SnTi₂CaSrO₈ (No. 8)
functional: r2SCAN meta-GGA
lowest zone-center optical phonon frequency (negative if imaginary): 33.70 1/cm

BeOsSn (I4mm)
functional: r2SCAN meta-GGA
remark: without LO-TO splitting
highest phonon wavenumber at q = 0 (without LO–TO splitting): 444 1/cm

InScSb₂Te₆ (No. 44)
functional: r2SCAN meta-GGA
lowest zone-center optical phonon frequency (negative if imaginary): -28.77 1/cm

MoSnS₃Te (No. 156)
functional: r²SCAN+rVV10
E_f: -0.4 eV/atom

TlCdCsCl₆ (No. 149)
functional: r²SCAN+rVV10
volume per atom: 34 Å^3/atom

Ga3Al2PAs4 (R3m)
functional: r2SCAN meta-GGA
E_f: -0.5 eV/atom

Mo3WN2 (Pmm2), +1% uniaxial strain along [001]
functional: DFT (PBEsol)
volume per atom: 12 Å^3/atom

HfNbSnC (P-3m1)
functional: DFT (PBEsol)
stiffness matrix element C33: 279.7 GPa
stiffness matrix element C44: 115.3 GPa
isotropic Poisson ratio (VRH): 0.250
polycrystalline longitudinal elastic wave velocity vl: 5.337 km s⁻¹
transverse acoustic velocity vT in polycrystalline form: 3.082 km s⁻¹
θD^el: 402.3 K

orthorhombic osmium diboride (No. 59), at 3 GPa
functional: r2SCAN meta-GGA
density of states within about 0.2 eV of the Fermi energy: 0.184 states/eV per atom
Drude plasma energy ħω_p averaged over directions: 4.638 eV
orientationally averaged ρλ figure of merit: 15.58 10⁻¹⁶ Ω m²

TiPtCu4 (F-43m), +3% shear strain between [110] and [001]
functional: EAM (force field)
lowest zone-center optical phonon frequency (negative if imaginary): 40.06 1/cm

Ba2CdO3 (P-3m1)
functional: LAK
E_f: -2.3 eV/atom

K₂RbI₃ (No. 164)
functional: PET-OMat-S (machine-learned potential)
stiffness matrix element C44: 7.48 GPa
isotropic Poisson ratio (VRH): 0.276
polycrystalline longitudinal elastic wave velocity vl: 2.319 km s⁻¹
transverse acoustic velocity vT in polycrystalline form: 1.289 km s⁻¹
θD^el: 117.3 K

cadmium(II) oxide (No. 225), +2.4% biaxial strain in the (001) plane
functional: PBEsol+D3(BJ)
volume per atom: 13 Å^3/atom
observed: unstrained CdO (Fm-3m): volume 12.95 Å³/atom (diffraction)

Mo₂WTiSi₈ (No. 123)
functional: r²SCAN+SOC
E_f: -0.4 eV/atom

Pd₃Ca₂Si (No. 166), +2% biaxial strain in the (11-20) plane
functional: r2SCAN meta-GGA
strain along the (112̄0) plane normal: -1.371 %

Cu₂Pd₃V (No. 123)
functional: MS-PBEl
calculated Eg: 0.0 eV

NbTiP₂ (No. 164)
functional: PBEsol+SOC
density of states within about 0.2 eV of the Fermi energy: 0.729 states/eV per atom
mean magnitude of the group velocity on the Fermi surface: 3.095 10⁵ m/s

Pd₂LaMgLi (No. 119)
functional: OFR2
E_f: -0.6 eV/atom

InHI (No. 71)
functional: DFT (PBEsol)
lowest zone-center optical phonon frequency (negative if imaginary): 25.48 1/cm
average electronic part of the relative permittivity: 7.001
long-wavelength index of refraction (isotropic average): 2.646

SnMgPb₂Se₄ (No. 10), +1.5% uniaxial strain along [010]
functional: DFT (PBEsol)
volume per atom: 26 Å^3/atom

Zn₂Mg₂TeS₃ (No. 8)
functional: DFT (PBEsol)
remark: doubtful
ε(0): 9

Mg2SnGeN4 (Pmn21), -1.5% uniaxial strain along [100], other dimensions held
functional: DFT (PBEsol)
energy relative to the unstrained structure: 2.516 meV atom⁻¹
applied uniaxial stress (σ > 0 for tension): -4.259 GPa

La3Au3SbP2H3 (R3)
functional: HSEsol
volume per atom: 18 Å^3/atom

CuSi₂P₃ (No. 44), -3% biaxial strain in the (100) plane, other dimensions held
functional: mBEEF
energy relative to the unstrained structure: 28.04 meV atom⁻¹
direction-averaged in-plane stress σip (positive for tension): -8.983 GPa

HfTaWMo (Pm)
functional: DFT-LDA
E_f: 0.0 eV/atom

Ta₄Hf (No. 12)
functional: DFT (PBEsol)
remark: without LO-TO splitting
highest phonon wavenumber at q = 0 (without LO–TO splitting): 139 1/cm

Cd₂Cs₃Cl₇ (No. 139)
functional: HSE06 hybrid DFT
calculated smallest valence-to-conduction band gap at the same k-point: 4.265 eV

BaCu2As2 (P4/nmm)
functional: HSE06 hybrid DFT
calculated Eg: 0.0 eV

ZrCu₂S₃ (No. 12)
functional: HSE06 hybrid DFT
density: 4.530 g/cc
average nearest-neighbor distance: 2.303 Å
cell length a: 18.43 Å
lattice constant b: 3.765 Å
length of lattice vector c: 6.676 Å
∠(a, c) of the conventional cell: 95.46 degrees

ordered GaP₀.₂As₀.₈ (No. 82)
functional: DFT (PBEsol)
E_f: -0.3 eV/atom

RuPdF₆ (No. 148), -0.5% biaxial strain in the (0001) plane
functional: DFT (PBEsol)
remark: doubtful: a missing or small moment may come from starting with too little spin, or none
DOS spin polarization near EF: 14.44 %

SnCuNiRh (No. 216)
functional: DFT (PBEsol)
lowest zone-center optical phonon frequency (negative if imaginary): 151.6 1/cm